First-principles data

formula; space group; system; method; remark; result; expt.
scheelite HfGeO4; -; -; revPBE; -; mean atomic volume 10.8 Å³ per atom; volume = 10.34 Å³/atom (diffraction)
omega-Ti; -; -; MACE-MPA-0 (machine-learned potential); without LO-TO splitting; maximum zone-center phonon frequency (no LO-TO splitting) 180 cm^-1; -
ScSbSe2Te; R3m; -; LDA (VWN); -; direction-averaged hole mass m_h (harmonic mean) 0.785 m_0; -
B1 InN; -; -; rSCAN; -; mean atomic volume 12.6 Å³ per atom; InN (P63mc): volume = 15.39 Å³/atom (diffraction)
NaMn4Co3O12; Im-3; -; PBE+U; -; magnetic moment 1.00 μ_B/atom; -
LiNO3; R-3c; -; PBE; -; mean atomic volume 10.0 Å³ per atom; -
Cu3Mn2SbO6; C2/m; -; PBE+U; -; magnetic moment 0.00 μ_B/atom; -
1T-SnSSe; -; -; PBE+D3(BJ); doubtful; static dielectric constant κ 18.3; -
RuPtPdNi; Pmmm; -; PBEsol; -; distance from platinum to the furthest atom in its first coordination sphere 2.667 Å; -
MgAl; R-3m; -; PBEsol; -; "lattice parameter a 3.035 Å; unit-cell parameter c 14.40 Å; theoretical density 2.224 g/cm³; mean NN distance 2.972 Å; shortest Mg–neighbor distance in the first coordination shell 2.972 Å; distance from magnesium to the furthest atom in its first coordination sphere 3.035 Å"; -
Ga2Al2N3As; Pm; -1% uniaxial strain along [100]; PBE; -; near-Fermi-level density of states (DOS, window half-width ≈ 0.2 eV) 0.046 states/eV per atom; -
Fe2Zn2OF6; Fd-3m; -; r²SCAN; -; magnetic moment 0.00 μ_B/atom; -
InTe; P63/mmc; -; r2SCAN+rVV10; -; lowest zone-centre optic mode frequency (negative when imaginary) 15.94 cm^-1; -
NbP; I41md; -; PBE; -; mean atomic volume 16.0 Å³ per atom; -
hexagonal CsMgCl3; P63/mmc; -3.6% biaxial strain in the (0001) plane, other dimensions held; PBE; without LO-TO splitting; maximum zone-center phonon frequency (no LO-TO splitting) 369 cm^-1; -
PbO; -; freestanding sheet; TPSS; -; electron affinity (EA) 1.85 eV; -